Computed values

| Compound | Space group | System | Method | Remark | Result | lab value |
|---|---|---|---|---|---|---|
| tetragonal Al4C2SSe | I-4, no. 82 | +1.8% [100]/[001] shear strain | evGW0@r²SCAN | - | theoretical band gap 2.55 eV | - |
| tetragonal HfSc3Ti4P4 | I4mm, no. 107 | - | MACE-MPA-0 (machine-learned potential) | - | shear modulus (Hill average) 80.43 GPa; Young's modulus (Hill average) 202.6 GPa; highest zone-centre vibration of the computed cell 349.6 cm⁻¹; energy of mixing from ScTiP and HfTiP in the P4/nmm structure 3.975 meV/atom; Poisson's ratio (Hill average) 0.259; longitudinal speed of sound in a polycrystal 6.801 km/s | - |
| tetragonal CGe2Si5 | I-42m, no. 121 | - | GFN1-xTB (tight binding) | without LO-TO splitting | top optical phonon 515 cm⁻¹ | - |
| rhombohedral La2FeZnO6 | R-3, no. 148 | under 20 GPa | r2SCAN | - | density of states within about 0.2 eV of the Fermi level 0.125 states/eV per atom; spin polarisation near the Fermi level 98.13 %; largest spin moment on one atom 3.356 μB | - |
| orthorhombic Si4C3Ge | Pmm2, no. 25 | (001)-plane biaxial strain: +2%, cell clamped out of plane | HSE06 | - | density of states within about 0.2 eV of the Fermi level 0.077 states/eV per atom; mean in-plane stress, positive in tension 7.525 GPa | - |
| hexagonal Ti5V | P-62m, no. 189 | - | SCAN+rVV10 | - | density of states within about 0.2 eV of the Fermi level 1.400 states/eV per atom | - |
| trigonal MgPbSe2 | P-3m1, no. 164 | - | PBEsol | - | hole mass (harmonic mean over directions) 0.243 m_e; shear modulus (Hill average) 29.49 GPa; Young's modulus (Hill average) 75.65 GPa; elastic constant C11 89.26 GPa; elastic constant C12 38.18 GPa | - |
| monoclinic Zr3TiN4O2 | Cm, no. 8 | - | HSE06 | - | mean distance from Ti to its 6 nearest neighbours 2.094 Å; mean distance from Zr to its 6 nearest neighbours 2.182 Å | - |
| orthorhombic MoCoRh5In | Pmmm, no. 47 | - | r2SCAN | - | volume 14.3 Å³ per atom | - |
| monoclinic NaSr2AcTe2Se2 | P2/m, no. 10 | - | MACE-MPA-0 (machine-learned potential) | - | bulk modulus 34 GPa | - |
| trigonal cerium oxytelluride (Ce2O2Te) | P-3m1, no. 164 | - | TASK | - | net moment 0.40 μB per atom | - |
| chalcopyrite ZnGeP2 | I-42d | -1% biaxial strain in the (110) plane | r2SCAN | - | volume 19.6 Å³ per atom | unstrained ZnGeP2 (I-42d): volume = 20.05 Å³/atom (diffraction) |
| tetragonal Cs3AuCl2 | I4/mmm, no. 139 | - | PBEsol | - | hole mass (harmonic mean over directions) 0.647 m_e; shear modulus (Hill average) 5.94 GPa; Young's modulus (Hill average) 15.46 GPa; elastic constant C11 20.46 GPa; elastic constant C12 14.43 GPa | - |
| orthorhombic Au3Ag | Pmm2, no. 25 | under 3 GPa | PET-OMat-S (machine-learned potential) | without LO-TO splitting | top optical phonon 153 cm⁻¹ | - |
| tetragonal Ir2PdGa3 | P4/mmm, no. 123 | - | MACE-MPA-0 (machine-learned potential) | - | bulk modulus 194 GPa | - |
| orthorhombic RuPtCuAl | Pmmm, no. 47 | - | LDA (VWN) | - | density of states within about 0.2 eV of the Fermi level 0.777 states/eV per atom; mean Fermi velocity 3.077 10⁵ m/s | - |